We ran DFT (r2SCAN) on Sb substituting for Ca in CaCu3O4 (Cmmm) (1 in 4) and found that its lattice constant a is 5.446 Å, its lattice constant b is 10.90 Å, its unit cell dimension c is 3.333 Å, its average nearest-neighbor distance at the 8-coordinate dopant site is 2.596 Å and its relative change in mean atomic volume is 3.014 %. We ran DFT (r2SCAN) on S substituting for Se (next to 3 Cd and 1 Mg) in MgCd6ZnSe8 (I-4m2) (1 in 16) (remark: doubtful: the k-mesh, or the interpolation on it, may be too coarse) and found that its lattice constant a is 8.562 Å and its unit cell dimension c is 12.00 Å. When trigonal HfCrAs (P31m, no. 157) is calculated with DFT-PBEsol, the lattice constant a is 6.746 Å and the unit cell dimension c is 3.437 Å. We ran DFT-PBEsol on Pt substituting for Ag in Ag (Fm-3m) (1 in 27) and found that its lattice constant a is 4.047 Å, its average nearest-neighbor distance at the 12-coordinate dopant site is 2.850 Å and its relative change in mean atomic volume is -0.504 %. We ran DFT (r2SCAN) on tetragonal HfCuSn (I4/mmm, no. 139) and found that its lattice constant a is 4.012 Å and its unit cell dimension c is 13.92 Å. We ran DFT (r2SCAN) on tetragonal RuRhPt2Al4 (P4mm, no. 99) and found that its lattice constant a is 3.074 Å and its unit cell dimension c is 11.66 Å. When tetragonal Ca2SrFeO6 (I4/m, no. 87) is calculated with DFT-PBEsol, the lattice constant a is 5.535 Å, the unit cell dimension c is 8.333 Å, the volumetric mass density is 4.157 g/cm³, the avg. NN distance rNN is 2.003 Å and the average distance from Ca to its 12 nearest neighbors is 2.881 Å. We ran r2SCAN+rVV10 on a Pb_Bi center (site 1 of 2) in trigonal SiBi4Te7 (P-3m1, no. 164) (sublattice concentration 1/16) and found that its lattice constant a is 4.324 Å, its unit cell dimension c is 24.38 Å, its average nearest-neighbor distance at the 6-coordinate dopant site is 3.210 Å and its relative change in mean atomic volume is -0.689 %. We ran hybrid DFT (HSE06) on orthorhombic CuInS2 (Pnma, no. 62) and found that its lattice constant a is 12.90 Å, its lattice constant b is 3.839 Å, its unit cell dimension c is 6.323 Å, its volumetric mass density is 5.143 g/cm³, its avg. NN distance rNN is 2.319 Å and its closest atom–atom distance is 2.217 Å. In the lab, CuInS2 (chalcopyrite, I-42d) shows a density of 4.75 g/cm³. We ran DFT (r2SCAN) on a Pb_In center (site 1 of 3) in orthorhombic La2RhIn8 (Cmmm, no. 65) (sublattice concentration 1/24) and found that its lattice constant a is 6.686 Å, its lattice constant b is 6.712 Å, its unit cell dimension c is 12.41 Å, its average nearest-neighbor distance at the 12-coordinate dopant site is 3.396 Å and its relative change in mean atomic volume is 0.466 %. When an Er_Y center (14-fold site) in hexagonal Y8Ni (P-62m, no. 189) (dopant: Er, 6.25%) is calculated with DFT-PBEsol, the lattice constant a is 8.997 Å, the unit cell dimension c is 3.609 Å, the average nearest-neighbor distance at the 2-coordinate dopant site is 2.799 Å and the relative change in mean atomic volume is -0.046 %. When rhombohedral Rb2Sn2O3 (R-3m, no. 166) is calculated with DFT (r2SCAN), the lattice constant a is 6.118 Å and the unit cell dimension c is 15.11 Å. In the lab, it shows a = 6.086, c = 15.101 Å (diffraction).